Compound & Symmetry & System & experiment & Method & Remark & Electron affinity χ [eV] \\
\hline
Ga1 In2 S1 Se2 & - & atomically thin sheet & - & PBEsol & doubtful & 4.5 \\
orthorhombic GeS & - & atomically thin sheet, thickness of 3 layers & GeS (Pnma): electron affinity 4.11 eV (photoemission ionisation energy minus band gap) & rev-vdW-DF2 & - & 3.8 \\
alpha-GeSe & - & atomically thin sheet, thickness of 4 layers & GeSe (Pnma): electron affinity 4.27 eV (ionisation energy less the band gap) & LDA & - & 4.0 \\
Sb2 Se2 Te1 & - & neutral Se vacancy in a sheet, supercell size: 35 atoms & - & LDA & - & 4.8 \\
As1 In3 P2(112̄0) surface & P3m1 & 6.3 Å thick film & - & HSE06@PBE & - & 4.3 \\
Li2 O3 V1(010) surface & Cc & 4.2 Å thick film & - & PBE & - & 2.6 \\
ordered Ge₀.₂₅Si₀.₇₅(010) surface & Imm2 & H-capped slab of thickness 19.2 Å & - & PBEsol & - & 3.9 \\
Si2N2O & Cmc21 & (110) surface, 18.8 Å film & - & RPBE+D3 & - & 2.8 \\
Cd1 Mg1 S1 Se1(112̄0) surface & P3m1 & 8.3 Å thick film & - & HSE06@PBE & - & 3.7 \\
Al1 As1 In1 P1(112̄0) surface & R3m & 4.1 Å thick film & - & PBE+D3(BJ) & - & 3.5 \\
zinc-blende CdO(110) surface & - & 9.0 Å thick film & - & PBE & - & 5.1 \\
rutile GeO₂(100) surface & P4₂/mnm & 8.9 Å thick film & - & PBEsol & - & 6.3 \\
La3 Lu1 O6(010) surface & Cm & 7.7 Å thick film & - & PBE & - & 1.2 \\
Al2 As5 Ga1 In2(112̄0) surface & R3m & 8.3 Å thick film & - & r2SCAN & - & 3.9 \\
S1 Se2 Sn3(101̄0) surface & P3̄m1 & 10.8 Å thick film & - & PBEsol & - & 4.3 \\
ordered Ga₀.₅Al₀.₅P(112̄0) surface & P3m1 & 7.6 Å thick film & - & PBEsol & - & 4.0 \\
C2 Pb1 Si1(112̄0) surface & P3m1 & 5.1 Å thick film & - & PBE & - & 4.2 \\
As1 Hg2 I1(112̄0) surface & R3m & 9.0 Å thick film & - & PBEsol & - & 3.9 \\
ordered Hf₀.₅Zr₀.₅O₂(100) surface & P2₁ & 10.2 Å thick film & - & PBE & - & 3.7 \\
ordered Si₀.₅Ge₀.₅(110) surface & Imm2 & H-capped slab of thickness 6.9 Å & - & r2SCAN & - & 3.3 \\
Bi3SbSe3Te3 & Cm & sheet, 2 layers & - & r2SCAN+D3(BJ) & doubtful & 4.6 \\
Al1 As1 In2 Sb2(112̄0) surface & P3m1 & 8.9 Å thick film & - & r2SCAN+rVV10 & - & 3.9 \\
corundum-type Ga₂O₃(0001) surface & - & 11.2 Å thick film & Ga2O3 (C2/m): electron affinity 4 eV & HSE06@PBE & - & 3.7 \\
Cd1 Sb1(010) surface & Pbca & 4.1 Å thick film & - & PBEsol & - & 3.6 \\
β-GaTe & - & atomically thin sheet, thickness of 4 layers & - & r2SCAN+D3(BJ) & - & 4.2 \\
S4 Sn1 Ti1(110) surface & Imma & 10.0 Å thick film & - & PBEsol & - & 5.4 \\
BiSb3S2Te4 & - & sheet & - & LDA & - & 4.6 \\
c-BN(110) surface & - & 10.3 Å thick film & BN (cubic, F-43m): electron affinity -0.3 eV & PBEsol & - & 4.3 \\
Au1 Ge1 Sc1(112̄0) surface & P6₃mc & 8.7 Å thick film & - & PBEsol & - & 4.1 \\
antifluorite Li₂S(110) surface & Fm3̄m & 8.1 Å thick film & - & PBEsol & - & 1.8 \\
wurtzite AlN & P63mc & (10-10) surface, 8.1 Å film & AlN (P63mc): electron affinity 1.9 eV & revTPSS & - & 2.9 \\
ordered Hf₀.₅Zr₀.₅Se₂ & P2₁/m & atomically thin sheet, layer count 1 & - & PBE+D3(BJ) & - & 5.1 \\